{"formula": "AgGaSn", "sg": "Fmmm", "case": "using the CuGaSn cell parameters", "xc": "r²SCAN", "density of states N(E) averaged over approximately E_F ± 0.2 eV [states/eV per atom]": 0.353, "direction-averaged Drude plasma frequency [eV]": 8.108, "ρ_0λ averaged over transport directions [10⁻¹⁶ Ω m²]": 8.902}
{"formula": "GdNaSe₂", "sg": "R3̄m", "case": "biaxially strained by -2.4% in the (0001) plane, cell otherwise fixed", "xc": "r²SCAN", "total magnetic moment per atom [μ_B/atom]": 1.75}
{"formula": "BGaP₂", "sg": "P3m1", "xc": "r²SCAN", "volume [Å³ per atom]": 15.8}
{"formula": "TiSnS3Se", "sg": "Pm", "case": "at 8 GPa", "xc": "LDA (VWN)", "density of states N(E) averaged over approximately E_F ± 0.2 eV [states/eV per atom]": 0.259}
{"formula": "Si", "sg": "C2/m", "xc": "HSE06", "volume [Å³ per atom]": 20.9, "observed": "Si (Fd-3m): volume = 20.02 Å³/atom (diffraction)"}
{"formula": "HgMgTe₂", "sg": "P3m1", "xc": "LDA+SOC", "volume [Å³ per atom]": 32.7}
{"formula": "Co₂NiRuSi₈", "sg": "P4/mmm", "case": "+1% (001) biaxial strain", "xc": "GGA-PBEsol", "electrical resistivity at 300 K [uOhm cm]": 39.6}
{"formula": "IrTa₂", "sg": "I4/mmm", "case": "using the Zr₂Ir cell parameters", "xc": "HSE06", "remark": "without LO-TO splitting", "highest-frequency Γ mode without LO–TO splitting [1/cm]": 120}
{"formula": "Cl₂FRb", "sg": "P4/mmm", "case": "+0.5% [100] uniaxial strain", "xc": "r²SCAN", "volume [Å³ per atom]": 27.0}
{"formula": "AgGa₃", "sg": "P4/mmm", "xc": "GGA-PBEsol", "c33 [GPa]": 108.6, "c44 [GPa]": 7.93, "direction-averaged Drude plasma frequency [eV]": 9.406, "intraband plasma energy for polarisation parallel to the basal plane [eV]": 10.21, "ω_p ∥ c [eV]": 7.554, "ρ_0λ averaged over transport directions [10⁻¹⁶ Ω m²]": 7.624}
{"formula": "BaZnAsI", "sg": "R-3m", "xc": "rVV10", "c44 [GPa]": 9.76, "Hill-averaged Poisson ratio": 0.287}
{"formula": "BaNb2O6", "sg": "C2/m", "xc": "r²SCAN", "a [Å]": 9.912, "length of lattice vector b [Å]": 3.910, "c-axis length [Å]": 7.852, "crystal density [g/cc]": 4.929, "average nearest-neighbour interatomic distance [Å]": 1.959, "conventional-cell β [deg]": 111.9, "observed": "BaNb2O6 (orthorhombic): density = 5.44 g/cm³ (298 K)"}
{"formula": "Mo₄TaZr", "sg": "F4̄3m", "xc": "GGA-PBEsol", "lowest zone-center optical phonon frequency (negative if imaginary) [1/cm]": 128.5}
{"formula": "CsZn4BiAs2", "sg": "P4/mmm", "case": "-2% uniaxial strain along [001]", "xc": "HISS", "lowest zone-center optical phonon frequency (negative if imaginary) [1/cm]": -36.23}
{"formula": "As₂BiH₃Sr₃Zn₃", "sg": "R3", "case": "at p = 5 GPa", "xc": "HSE06", "remark": "without LO-TO splitting", "highest-frequency Γ mode without LO–TO splitting [1/cm]": 1283}
{"formula": "AlSr₂Zn", "sg": "R3m", "xc": "GGA-PBEsol", "bulk modulus B_0 [GPa]": 20}
{"formula": "C₅V₂W₃", "sg": "Amm2", "xc": "HSEsol+SOC", "computed electronic band gap [eV]": 0.00}
{"formula": "AuV₆Zn", "sg": "Pm3̄", "xc": "r²SCAN+rVV10", "density of states N(E) averaged over approximately E_F ± 0.2 eV [states/eV per atom]": 1.118, "spin polarization ratio near the Fermi energy [%]": 28.89, "maximum local spin moment [μB]": 0.424}
{"formula": "MgTe", "sg": "P4₂/mnm", "xc": "HSE06", "crystal density [g/cc]": 3.586, "average nearest-neighbour interatomic distance [Å]": 2.779, "a [Å]": 7.800, "c-axis length [Å]": 4.625, "mean bond length between the Te site and its 4 nearest neighbours [Å]": 2.797, "observed": "MgTe (wurtzite, P63mc): density = 3.86 g/cm³ (calculated density)"}
{"formula": "Rb2Li2SnO4", "sg": "C2/m", "xc": "r²SCAN", "computed lowest direct bandgap [eV]": 3.632}
{"formula": "Mg₂Pb₄SSe₄Te", "sg": "C2/m", "xc": "WC", "remark": "doubtful: it includes the strain energy of another functional's geometry", "ΔH_f [eV atom⁻¹]": -0.70}
{"formula": "Ir₂Ta", "sg": "P2/m", "xc": "r²SCAN", "volume [Å³ per atom]": 15.2}
{"formula": "RuSn₂", "sg": "I4/mcm", "case": "-1% (110) biaxial strain", "xc": "r²SCAN", "remark": "without LO-TO splitting", "highest-frequency Γ mode without LO–TO splitting [1/cm]": 238}
{"formula": "CaLuS₂", "sg": "P4/mmm", "xc": "HSEsol", "density of states N(E) averaged over approximately E_F ± 0.2 eV [states/eV per atom]": 0.212, "mean magnitude of the group velocity on the Fermi surface [10⁵ m/s]": 10.56}